Compound  Symmetry  Case  Method  Cell volume per atom [Å^3/atom]  measured
MnLa<sub>2</sub>SrO<sub>6</sub>  P6<sub>3</sub>/mmc, No. 194  -  r2SCAN+U  16.4  -
SrCaAgF5  R-3m  -  r2SCAN  15.3  -
Cr<sub>2</sub>CsF<sub>6</sub>  Imma, No. 74  -  r2SCAN  15.9  -
PtSbTe  P2<sub>1</sub>3, No. 198  no spin  r2SCAN+rVV10  23.7  -
GeSb<sub>2</sub>Se<sub>5</sub>  Pbam, No. 55  -  r2SCAN+rVV10  24.9  -
Mg3Mo  P4/nmm  -  r2SCAN  20.4  -
FrNdCdPo3  Cmcm  -  r2SCAN+rVV10  41.1  -
ReTiBiNaO<sub>6</sub>  R3, No. 146  -  HSE06  12.0  -
PdSi<sub>3</sub>  Cmcm, No. 63  no spin  r2SCAN  18.4  -
CoZrRuO6  P21  -  r2SCAN+U  10.3  -
Pt2SnVSe6  P21/m  -  r2SCAN+rVV10  22.2  -
Fe<sub>2</sub>Th  P6<sub>3</sub>/mmc, No. 194  -  r2SCAN  17.7  Fe2Th (I4/mmm): volume 26.69 Å³/atom (diffraction)